La3Tl3SeS2Te3 [Cm]
functional: GGA-PBEsol
ΔHf: -1.28 eV atom⁻¹

Au3LiZn2 [P4/mmm]
functional: GGA-PBEsol
density of states within about 0.4 eV of the Fermi energy: 0.256 states/eV per atom

chalcopyrite ZnGeAs2 [I-42d]
functional: HISS
volume per atom: 22.3 Å^3/atom
experimental value: volume = 22.40 Å³/atom (diffraction)

Ga2B4As3Sb3 [P3m1], -1% biaxial strain in the (0001) plane
functional: HSE
calculated smallest direct gap: 1.012 eV
strain energy per atom: 2.787 meV/atom
average in-plane stress (σxx + σyy)/2 (tensile > 0): -2.426 GPa

MgHg2Zn5S8 [P3m1]
functional: r²SCAN
remark: without LO-TO splitting
highest-frequency Γ mode without LO–TO splitting: 403 1/cm

RbAuSeS [Pmc21]
functional: GGA-PBEsol
volume per atom: 27.5 Å^3/atom

BaO4Br2 [Ccce]
functional: GGA-PBEsol
calculated band gap: 1.53 eV

V2W [C2/m]
functional: SevenNet-l3i5 (machine-learned potential)
incompressibility: 228 GPa

GeSi4 [Imma]
functional: HSE12
calculated smallest direct gap: 1.270 eV

barium hexafluorosilicate (BaSiF6) [R-3]
functional: vdW-DF3-opt1
volume per atom: 13.3 Å^3/atom
experimental value: BaSiF6 (R-3m): volume = 13.08 Å³/atom (diffraction)

Sb2ScAlO6 [R3m], +0.75% shear strain between [1-100] and [0001]
functional: GGA-PBEsol
lowest zone-centre optic mode frequency (negative when imaginary): 42.39 1/cm
mean clamped-ion dielectric constant: 5.110
isotropically averaged refractive index n(λ → ∞): 2.261

SrNb2O6 [P-31m]
functional: PET-OMat-S+D3(BJ) (machine-learned potential)
volume per atom: 14.6 Å^3/atom
experimental value: SrNb2O6 (P21/c): volume = 13.18 Å³/atom (diffraction)

D019 Fe3Sn [P63/mmc], +1.2% biaxial strain in the (0001) plane
functional: MACE-MPA-0 (machine-learned potential)
remark: without LO-TO splitting
highest-frequency Γ mode without LO–TO splitting: 174 1/cm

scheelite-type zirconium germanate
functional: PBE0@PBE
calculated band gap: 6.73 eV

AuHg2AlS4 [I-42m], on the lattice of AgHg2AlS4
functional: HSE
calculated smallest direct gap: 0.930 eV

Zr3Mo3N4 [R32]
functional: PET-OMAD-S (machine-learned potential)
ΔHf: -1.09 eV atom⁻¹